- BiCrO3 (bismuth chromite) (P21/c, no. 14): r2SCAN+U theoretical band gap 1.9 eV [expt.: BiCrO3 (monoclinic distorted perovskite, C2/c): band gap = 1.4 eV (powder, soft X-ray emission and absorption)]